Calculated properties

crystal, symmetry, case, theory, remark, calculated bandgap [eV], observed
Al₄Co₄Si₃Ge, #107, -, r²SCAN, -, 0.00, -
Ta₆O, #12, (001) plane strained biaxially by -1.2%, optB88-vdW, -, 0.00, -
CdO, Fm-3m, "+2.4% biaxial strain in the (001) plane, other dimensions held", HSE, doubtful, 0.74, "unstrained CdO (Fm-3m): optical gap = 2.1 eV (mostly optical values, may exceed electronic gap)"
wurtzite ZnTe, #186, shear strain of +1.8% between the [11̄00] and [112̄0] directions, r²SCAN, -, 1.79, "ZnTe (P63mc): band gap = 2.3 eV (nanostructure, micro-photoluminescence of single nanowires at room temperature)"
Ga₄N₃As, #156, -1.5% uniaxial deformation along [11̄00], r²SCAN+SOC, -, 0.00, -
CdAg₃, #221, same cell size and shape as Ag₃In, HSE, -, 0.00, -
wurtzite BeSe, #186, "+3% (112̄0) biaxial strain, out-of-plane dimension fixed", HSE, -, 4.05, unstrained BeSe (F-43m): band gap = 4.2 eV
RbH₂SI, #51, -, HISS, -, 5.18, -
Mg5CdZn2O8, P4/mmm, at 10 GPa, GW (G₀W₀@r²SCAN), -, 2.94, -
CaZrO3, R-3c, on the lattice of SrZrO3, r²SCAN, -, 4.21, -
ZnLa₂BaO₅, #140, -, HSE, -, 4.68, "optical gap = 4.7 eV (roughly, from a Tauc plot for an indirect gap, at an unstated temperature, by diffuse reflectance, on a powder)"
Al₂GaN₃, #139, P = 5 GPa, HSE, -, 4.20, "Al2GaN3 (alloy, P63mc): band gap = 4.87 eV (film, optical transmittance and reflectance)"
SnSiGe₂, #115, -, HLE17, -, 0.00, -
Al₄CdP₄Te, #160, -, HSE, -, 0.85, -
Mg3BN3, P4/mmm, +2% uniaxial strain along [001], mBJ, -, 1.38, -
MgCaSrAsP, #36, -, GGA-PBEsol, -, 0.83, -